## chromium(III) selenide (Cr2Se3) (No. 148), on the lattice of Cr2S3
DFT (LDA) results
calculated band gap: 0.00 eV

## SnSSe (No. 8), +1% biaxial strain in the (001) plane
PBE+D3(BJ) results
calculated band gap: 0.65 eV
measured: SnSSe (alloy, P-3m1): band gap 1.59 eV (nanostructure, diffuse reflectance)

## lithium bismuthide (Li3Bi) (No. 194)
HSE06@PBE results
calculated band gap: 0.88 eV
measured: Li3Bi (Fm-3m): band gap 0.7 eV (thermal gap)

## otavite (CdCO3) (R-3c)
DFT-PBEsol results
calculated band gap: 2.47 eV